Calculated properties

Tl2FeFCl3 (space group Immm) by r2SCAN+rVV10 (remark: not the ground state) => highest spin moment of any atom 3.526 μB
C$_{20}$H$_{19}$NO$_{4}$ (space group P$\bar{1}$), -1.2% (010) biaxial strain by PET-OMAD-S+D3(BJ) (machine-learned potential) => atomic volume 9 Å^3/atom [lab value: unstrained C20H19NO4 (P-1): volume = 9.79 Å³/atom (173 K, diffraction)]
Y$_{3}$Fe$_{2}$B$_{2}$N$_{3}$ (space group I4/mmm), magnetic moments reversed on every other (101) plane by DFT (PBEsol) => atomic volume 12 Å^3/atom
MoMnOsZn (space group F$\bar{4}$3m) by rVV10 (remark: doubtful: it includes the strain energy of another functional's geometry) => heat of formation 0.2 eV per atom
CoBi$_{2}$O$_{6}$ (space group P$\bar{3}$1m) by DFT (PBEsol) => density of states within about 0.2 eV of the Fermi energy 0.632 states/eV per atom, spin polarization ratio near the Fermi energy -41.13 %, highest spin moment of any atom 1.042 μB
Zr$_{2}$Mo$_{2}$CrC$_{5}$ (space group R3m), uniaxial strain ε = +2% along [0001] by DFT (PBEsol) => net magnetic moment μ 0.2 μB/atom
IrGa$_{4}$Al (space group I4/mcm) by optB88-vdW => theoretical band gap 0.0 eV
WAu$_{2}$ (space group P6/mmm) by MACE-MPA-0 (machine-learned potential) => heat of formation 0.5 eV per atom